DFT results

We ran PBE+D3(BJ) on ordered VS1.5Se0.5 (P-6m2) ((0001) in-plane biaxial strain of +3%) and found that its magnetic moment is 0.28 μ_B/atom.

We ran r2SCAN+rVV10 on Co2OSeI2 (Pmm2) and found that its magnetic moment is 0.46 μ_B/atom.

We ran PBE+U on NaYFe6O8 (R-3) and found that its magnetic moment is 0.00 μ_B/atom.

When calcite-type vanadium(III) borate ((0001) in-plane biaxial strain of +0.5%) is calculated with DFT (PBEsol), the magnetic moment is 0.40 μ_B/atom. Experiment gives unstrained VBO3 (R-3c) a saturation moment per atom of 0.362 μB (single crystal, static magnetisation).

We ran DFT (r2SCAN) on K2CaNiF6 (P4/mmm) and found that its magnetic moment is 0.00 μ_B/atom.

When Ba2LaRuO6 (R-3) is calculated with DFT (LDA), the magnetic moment is 0.29 μ_B/atom.

We ran DFT (LDA) on HfNbV2O8 (P2/m) ((001) in-plane biaxial strain of +3%) and found that its magnetic moment is 0.25 μ_B/atom.

When CsRb2CoF5 (P4/mbm) is calculated with DFT (r2SCAN), the magnetic moment is 0.33 μ_B/atom.

When ZrV2SSe5 (P3m1) (-1.2% biaxial strain in the (0001) plane) is calculated with DFT (LDA), the magnetic moment is 0.13 μ_B/atom.

We ran PBE+U on La3Co5GeO14 (P1) and found that its magnetic moment is 0.17 μ_B/atom.

When antifluorite K2ReBr6 (Fm-3m) is calculated with DFT (PBE) (remark: not the ground state), the magnetic moment is 0.33 μ_B/atom.

When VWS2Se2 (P-6m2) is calculated with DFT (r2SCAN), the magnetic moment is 0.15 μ_B/atom.

We ran DFT (PBE) on Ni7Au (P4/mmm) ((001) in-plane biaxial strain of -1.5%) and found that its magnetic moment is 0.51 μ_B/atom.

When Sr2MoCrO6 (P4/mmm) (+1% biaxial strain in the (001) plane) is calculated with DFT (LDA) (remark: not the ground state), the magnetic moment is 0.21 μ_B/atom.

We ran WC on Heusler MnCo2Si and found that its magnetic moment is 1.25 μ_B/atom. Experimentally, it has a saturation moment per atom of 1.27 μB.

When BaTi2V2O9 (Pmmn) is calculated with PBE+U, the magnetic moment is 0.14 μ_B/atom.

We ran DFT (PBEsol) on Ti3ReS8 (P-6m2) (P = 0.5 GPa) and found that its magnetic moment is 0.02 μ_B/atom.

When chromous bromide (CrBr2) (C2/m) (P = 6 GPa) is calculated with LDA (VWN) (remark: not the ground state), the magnetic moment is 1.33 μ_B/atom.

We ran DFT (r2SCAN) on VNiAs (F-43m) (on the lattice of VNiSb) and found that its magnetic moment is 0.67 μ_B/atom.

When AuMn2TiO4 (Pmmm) is calculated with DFT (LDA), the magnetic moment is 1.16 μ_B/atom.

When wolframite nickel tungsten oxide (uniaxially strained by -2.4% along [100]) is calculated with DFT (PBE), the magnetic moment is 0.33 μ_B/atom.

When CoCu2 (Fm-3m) is calculated with DFT (PBE), the magnetic moment is 0.57 μ_B/atom.

When ReCl6 (R-3) (-3% uniaxial strain along [0001], other dimensions held) is calculated with r2SCAN+rVV10, the magnetic moment is 0.14 μ_B/atom.

We ran DFT (r2SCAN) on KLaRu2O6 (I-42m) ((001) in-plane biaxial strain of -1.5%) and found that its magnetic moment is 0.40 μ_B/atom.

When Sr2V6O13 (Cm) is calculated with DFT (r2SCAN), the magnetic moment is 0.38 μ_B/atom.

When InFeO3 (Pm-3m) is calculated with PBE+U, the magnetic moment is 0.88 μ_B/atom.

When Cr2OSeI2 (Pmm2) is calculated with rev-vdW-DF2, the magnetic moment is 1.00 μ_B/atom.

When NiPt (P-6m2) is calculated with DFT (LDA), the magnetic moment is 0.48 μ_B/atom. As measured, Ni0.5Pt0.5 (alloy, Fm-3m) has a saturation moment per atom of 0.22 μB (average moment per atom).

When KYCoO3 (Imm2) is calculated with hybrid DFT (HSE06), the magnetic moment is 0.17 μ_B/atom.

We ran DFT (PBE) on La3Re2O10 (C2/m) (-2.25% biaxial strain in the (001) plane, other dimensions held) and found that its magnetic moment is 0.04 μ_B/atom.

We ran DFT (PBE) on ordered Sr0.5Ca0.5VO3 (P4/mmm) (remark: doubtful) and found that its magnetic moment is 0.07 μ_B/atom.

When ZnCr2Mn2O8 (Cmce) is calculated with DFT (r2SCAN), the magnetic moment is 0.92 μ_B/atom.